First-principles data

With MACE-MPA-0 (machine-learned potential), we obtain for Cr3Mn3Bi2 [P-6m2, no. 187] a formation energy of 0.40 eV per atom.
With PBE+D3(BJ), we obtain for AlB4P5 [Fmm2] a formation energy of 0.40 eV per atom.
Calculations on NaGaSSe [R3m, no. 160] with PET-OMat-S (machine-learned potential) (remark: doubtful: it includes the strain energy of another functional's geometry) yield a formation energy of -0.14 eV per atom.
With DFT (PBEsol), we obtain for Li3BN2 [I41/amd] a formation energy of -0.90 eV per atom. Experimentally, Li3BN2 (P42/mnm) has a formation enthalpy of -534.5 kJ/mol (high-temperature oxide melt drop solution calorimetry).
Calculations on Ag2GaAlS4 [Aem2, no. 39] with DFT (PBEsol) yield a formation energy of -0.59 eV per atom.
Calculations on WMoO6 [Fm-3m, no. 225] with PW91 yield a formation energy of -2.06 eV per atom.
Calculations on YGe2NbO8 [I-4, no. 82] with DFT (PBE) yield a formation energy of -2.26 eV per atom.
Calculations on VNb2MoSi8 [P4/mmm, no. 123] with DFT-LDA yield a formation energy of -0.53 eV per atom.
With PET-OMat-S (machine-learned potential), we obtain for TaHf2C3 [Immm, no. 71] a formation energy of -0.93 eV per atom.
Calculations on GaAs (gallium arsenide) [P4/mmm, no. 123] with DFT (PBEsol) yield a formation energy of 0.16 eV per atom. In the lab, GaAs (F-43m) shows a formation enthalpy of -71 kJ/mol, or -0.368 eV/atom (298 K).
Calculations on TiSnSe4 [Imma, no. 74] with MS2 (remark: doubtful: it includes the strain energy of another functional's geometry) yield a formation energy of -0.74 eV per atom.
With DFT (PBE), we obtain for Cs2VPbCl6 [Fm-3m, no. 225] (remark: doubtful: it includes the strain energy of another functional's geometry) a formation energy of -1.54 eV per atom.
Calculations on Sc2TlP3 [P-6m2, no. 187] with r2SCAN meta-GGA yield a formation energy of -0.80 eV per atom.
With SevenNet-l3i5 (machine-learned potential), we obtain for Al3As2Sb [P3m1, no. 156] a formation energy of -0.36 eV per atom.
With DFT (PBE), we obtain for La4CoCd [F-43m, no. 216] a formation energy of -0.20 eV per atom.
Calculations on GdCo9In4 [I4/mcm, no. 140] with PBE+U yield a formation energy of 0.07 eV per atom.